DFT results

At the rev-vdW-DF2 level, C6Pb3Si [R3m, No. 160] shows a V/N of 14.8 Å³ per atom.

At the rVV10 level, C2H14F4O5SeZr [P-1, No. 2] (remark: doubtful) shows a CBM effective mass of 3.80 mₑ.

According to DFT-PBEsol, Ba6O8Zr [Fm-3m, No. 225] (+2.25% shear, axes [110] and [001]) has a computed Eg^dir of 2.611 eV.

At the CHGNet 0.3.0 (machine-learned potential) level, Pt3Si [C2/m] (-1.5% biaxial strain in the (001) plane) shows a V/N of 15.3 Å³ per atom.

According to rVV10, Cr3Mo2W6 [C2/m, No. 12] (remark: doubtful: it includes the strain energy of another functional's geometry) has a formation enthalpy of 0.11 eV/atom.

At the SevenNet-l3i5 (machine-learned potential) level, Ti3Nb3Ge4 [Amm2] shows a K0 of 141 GPa.

According to DFT (r2SCAN), CoN2O8Sr2 [C2/m, No. 12] has a unit-cell parameter a of 11.43 Å, a cell parameter along the b axis of 4.860 Å, a cell parameter along the c axis of 6.283 Å, a density ρ of 3.819 g/cm3, a mean nearest-neighbor separation of 1.605 Å and an angle between the a and c axes of the conventional cell of 103.5 °.

At the hybrid DFT (HSE06) level, F6GaMo [Fm-3m, No. 225] shows a highest spin moment of any atom of 2.629 Bohr magnetons.

At the r²SCAN+D3(BJ) level, AgAuS [P1, No. 1] (P1 ordering, 62% unlike pairs) shows a CBM effective mass of 0.29 mₑ.

At the DFT (r2SCAN) level, HfK2PbSe4 [P2/m, No. 10] (remark: doubtful) shows a CBM effective mass of 0.59 mₑ.

At the DFT-PBEsol level, InPt2 [P63/mmc, No. 194] shows a DOS within ~0.2 eV of EF of 0.310 states/eV per atom.

According to DFT (r2SCAN), Ta2TiSi2C5 [P3m1] (at 10 GPa) has a unit-cell parameter a of 3.186 Å, a cell parameter along the c axis of 13.48 Å, a density ρ of 7.369 g/cm3, a mean nearest-neighbor separation of 1.949 Å, a minimum first-shell distance around Ta of 2.016 Å and a maximum first-shell bond length around tantalum of 2.064 Å.

At the HSE06+D3(BJ) level, C2F6Hg2O6S2 [P-1] (remark: doubtful) shows a CBM effective mass of 6.43 mₑ.

According to DFT (r2SCAN), CdCoFe [P63/mmc, No. 194] has a density ρ of 8.739 g/cm3, a mean nearest-neighbor separation of 2.552 Å, a unit-cell parameter a of 4.362 Å, a cell parameter along the c axis of 5.239 Å and a ⟨d⟩ from the Cd site to its 11 NNs of 2.712 Å.

At the PET-OMat-S (machine-learned potential) level, CdCo2GaIr2Ti2 [P-4m2, No. 115] (constrained to the Ti2Ir2Co2ZnGa lattice) shows a K0 of 248 GPa.

At the DFT-PBEsol level, ordered Ga0.5In1.5NSb [Pm, No. 6] (uniaxial strain ε = -1.2% along [001]) (remark: doubtful: the average over energy may be far from the value at the Fermi level itself, and can even change the other way) shows a DOS within ~0.2 eV of EF of 0.272 states/eV per atom.

At the HISS level, Nb5WCo4 [P4/mmm] shows a computed Eg of 0.00 eV.

According to MACE-MPA-0+D3(BJ) (machine-learned potential), K2O [R-3m, No. 166] has a K0 of 23 GPa.

At the DFT-PBEsol level, brannerite-type O6V2Zn (biaxial ε∥ = +1.5%, (010) plane) shows a computed Eg^dir of 2.257 eV. In the lab, unstrained O6V2Zn (C2/m) shows a smallest direct gap of 2.6 eV (powder, diffuse reflectance).

According to DFT-PBEsol, Co2GaGe [Fm-3m, No. 225] has a formation enthalpy of -0.24 eV/atom.

According to PET-OMAD-S (machine-learned potential), I6InK2Sb [R3, No. 146] has a frequency of the lowest Γ-point optical mode (negative values denote imaginary frequencies) of 17.66 cm-1.

According to SevenNet-0 (machine-learned potential), In6PtRh2 [P-3m1, No. 164] has a V/N of 22.2 Å³ per atom.

According to DFT-PBEsol, Mg2CoSn [P63/mmc] has a V/N of 17.8 Å³ per atom.

At the PET-OMAD-S (machine-learned potential) level, In2SSn [Pmn21, No. 31] (remark: without LO-TO splitting) shows a highest Γ-point phonon frequency of 249 cm-1.

At the DFT (r2SCAN) level, WNi5Al4 [P4/mmm] (-3% biaxial strain in the (001) plane) shows a unit-cell parameter a of 2.713 Å, a cell parameter along the c axis of 16.02 Å, a density ρ of 8.242 g/cm3, a mean nearest-neighbor separation of 2.483 Å, a minimum first-shell distance around W of 2.633 Å and a maximum first-shell bond length around tungsten of 2.713 Å.

According to DFT-PBEsol, PtZn2Ge [P63/mmc] has a V/N of 15.7 Å³ per atom.

According to AM05, Co5CrCu2 [I4/mmm, No. 139] (remark: doubtful) has a net spin moment of 0.57 μB per atom.

At the DFT (r2SCAN) level, AsBiCdO5 [P-1, No. 2] shows a unit-cell parameter a of 5.491 Å, a cell parameter along the b axis of 6.993 Å, a cell parameter along the c axis of 7.045 Å, a density ρ of 6.778 g/cm3, a mean nearest-neighbor separation of 1.874 Å and a minimum first-shell distance around O of 1.691 Å.

At the vdW-DF3-opt1 level, InSb2Zn2 [I4/mmm, No. 139] (biaxial ε∥ = -2.4%, (110) plane) shows a DOS within ~0.2 eV of EF of 0.367 states/eV per atom, a strain energy Es of 3.902 meV atom⁻¹ and an average in-plane stress (tensile positive) of -1.079 GPa.

At the DFT (LDA) level, Fe3AlN4 [R3m] (remark: doubtful: it includes the strain energy of another functional's geometry) shows a formation enthalpy of -0.72 eV/atom.

At the EAM (force field) level, FePd2Ni [P2/m] (remark: without LO-TO splitting) shows a highest Γ-point phonon frequency of 255 cm-1.

According to DFT (r2SCAN), Hg5Pb3S8 [P3m1, No. 156] has a unit-cell parameter a of 4.226 Å, a cell parameter along the c axis of 30.32 Å, a density ρ of 6.661 g/cm3 and a mean nearest-neighbor separation of 2.621 Å.